Calculated properties

| crystal | space group | system | observed | theory | computed largest eigenvalue gap in the neighborhood of the Fermi level [eV] | computed energy gap between occupied and unoccupied states [eV] |
|---|---|---|---|---|---|---|
| Cu$_{2}$GaInO$_{4}$ | P$\bar{3}$m1 | neutral In vacancy defect, 32-atom cell | - | PBEsol | 0.448 | 0.000 |
| Al$_{2}$GaN$_{3}$ | P$\bar{3}$m1 | - | Al2GaN3 (alloy, P63mc): band gap 4.87 eV (film, optical transmittance and reflectance) | PBE | 2.103 | 2.103 |